Calculated properties

A neutral vacancy on the Si sublattice in alpha-cristobalite SiO2 (P4_12_12) (24-atom simulation cell) was studied in DFT (LDA), where its theoretical largest energy gap near the Fermi level equals 3.612 eV and its theoretical HOMO-LUMO gap equals 1.027 eV. Experiment gives undoped SiO2 (quartz, P3121) a band gap of 9.0 eV (approximate).

A Sb substitutional on Si in MnSiN2 (Pna2_1) (site fraction 1/8) was studied in DFT-PBEsol, where its theoretical largest energy gap near the Fermi level equals 0.295 eV and its theoretical HOMO-LUMO gap equals 0.092 eV. When undoped MnSiN2 (Pna21) is measured, the band gap is 3.5 eV (powder, diffuse reflectance).